DFT results

KGdTe2 (R-3m) (+1% uniaxial strain along [1-100]) was studied in PBEsol, where its V/N equals 35 A^3/atom. Experiment gives unstrained KGdTe2 (R-3m) a volume of 35.66 Å³/atom (diffraction).
Al1 In1 O6 W1 (P-31c, trigonal) (+1.2% biaxial strain in the (11-20) plane) was studied in MACE-MPA-0+D3(BJ) (machine-learned potential), where its V/N equals 11 A^3/atom.
Within r2SCAN, Fe1 Ge4 La2 Rh1 (Amm2, orthorhombic) is found to have a V/N of 20 A^3/atom.
Within r2SCAN, Fe1 Mn2 Pd2 Pt1 (P4mm, tetragonal) (+3% uniaxial strain along [110]) (remark: not the ground state) is found to have a V/N of 15 A^3/atom.
Cd7 Se5 Te2 (R3m, rhombohedral) was studied in r2SCAN, where its V/N equals 31 A^3/atom.
Within r2SCAN, C1 Cr1 N2 V2 (Fmmm, orthorhombic) (+1% biaxial strain in the (001) plane) (remark: doubtful) is found to have a V/N of 9 A^3/atom.
Within r2SCAN, Ag1 Pt5 (P-62m, hexagonal) is found to have a V/N of 16 A^3/atom.
TaZnIn2 (P4/mmm) was studied in r2SCAN, where its V/N equals 19 A^3/atom.
Within PET-OMat-S (machine-learned potential), Fe2 Ni4 Pt1 (Imm2, orthorhombic) is found to have a V/N of 12 A^3/atom.
Within MACE-MPA-0 (machine-learned potential), Nb6Cr5Ni (Immm) (-1.2% uniaxial strain along [001]) is found to have a V/N of 15 A^3/atom.
Within PET-OMAD-S+D3(BJ) (machine-learned potential), Sr3Ga2As4 (C2/c) (+0.8% biaxial strain in the (100) plane) is found to have a V/N of 25 A^3/atom.
Cu7 Fe1 (Fm-3m, cubic) was studied in r2SCAN, where its V/N equals 12 A^3/atom.